Computed values

crystal	space group	system	functional	conduction-electron plasma energy [eV]	lab value
Cu7S3Cl4	P3m1	-	r2SCAN, from the optical spectrum	2.35	-
Rb₆GaP₂	Ibam, no. 72	wavelength: 555, thickness: 200	r2SCAN, from the optical spectrum	1.60	-
DyNi₄In	F4̄3m, no. 216	-	r2SCAN, from the optical spectrum	3.26	-
ZrN	P6₃/mmc, no. 194	-	r2SCAN+rVV10, from the optical spectrum	2.38	ZrN (Fm-3m): plasma energy 7.35 eV (film, 295 K, Drude-Lorentz fit to published optical spectra)
Y₂Ge₃	Immm, no. 71	-	r2SCAN, from the optical spectrum	3.86	-
AgGaAl4	Cmcm	-	r2SCAN, from the optical spectrum	7.22	-
Sr₂Te₅Cl₂	Cmcm, no. 63	-	r2SCAN, from the optical spectrum	6.46	-
Hf₇C₅Cl₄	P3̄m1, no. 164	-	r2SCAN, from the optical spectrum	2.60	-
CaN₄	I4/mmm, no. 139	wavelength: 633, thickness: 10	r2SCAN, from the optical spectrum	4.05	-
ZnGa₃Al₂As₆	P4̄m2, no. 115	-	r2SCAN, from the optical spectrum	2.29	-
CuAl2	Immm	-	r2SCAN, from the optical spectrum	9.93	-
Bi₈Se	P3̄m1, no. 164	-	r2SCAN+rVV10, from the optical spectrum	7.36	-
SnSbAs	P4/nmm, no. 129	-	r2SCAN+rVV10, from the optical spectrum	7.49	-
La8BiSe7	Fm-3m	-	r2SCAN, from the optical spectrum	3.04	-
CaAg₄Au	F4̄3m, no. 216	-	r2SCAN, from the optical spectrum	5.47	-
La₈Pt₃Te₅	R3̄m, no. 166	-	r2SCAN, from the optical spectrum	2.17	-
Ta₃Al₂C	P4₁32, no. 213	-	r2SCAN, from the optical spectrum	2.21	-
CaY₆O₆N₂	Fm3̄m, no. 225	-	r2SCAN, from the optical spectrum	4.34	-
Mg₄Ni₄GeSb₃	P4̄3m, no. 215	-	r2SCAN+rVV10, from the optical spectrum	4.93	-
Zr₅Te₄	I4/m, no. 87	-	r2SCAN, from the optical spectrum	2.49	-
CdIn	I4₁md, no. 109	wavelength: 633, thickness: 10	PBEsol, from the optical spectrum	8.16	-
Ti₃Se₄	P6₃/m, no. 176	-	r2SCAN+D4, from the optical spectrum	1.63	-
tetragonal SrNbO₃	-	-	r2SCAN, from the optical spectrum	4.69	-
Na₇Ca₂Pd	P4/nmm, no. 129	-	r2SCAN, from the optical spectrum	4.45	-
MgRhIn2	Fm-3m	-	r2SCAN, from the optical spectrum	6.04	-
Tb₂PBr₂	P3̄m1, no. 164	-	r2SCAN, from the optical spectrum	3.36	-
In₉O₈	Fm3̄m, no. 225	-	r2SCAN, from the optical spectrum	2.47	-
Cu₃In₇	Im3̄m, no. 229	-	r2SCAN, from the optical spectrum	5.53	-
ZnTh₆S₄	Cmcm, no. 63	-	r2SCAN, from the optical spectrum	2.47	-
PtAuTe₄	P2/m, no. 10	-	r2SCAN+rVV10, from the optical spectrum	4.54	-
Ca₁₁Bi₂O₁₁	I4/mmm, no. 139	-	r2SCAN, from the optical spectrum	3.83	-
La3Zn2N3	I4/mmm	-	r2SCAN, from the optical spectrum	3.07	-